Computed values

WMoS2Se2 (space group P-6m2, no. 187), neutral Mo on the W site, 24-atom cell by LDA => computed largest gap near E_F 0.616 eV, computed HOMO-LUMO gap 0.616 eV; vs expt.: WMoS2Se2 (alloy, P63/mmc): optical gap 1.74 eV (nanostructure, UV-Vis absorbance)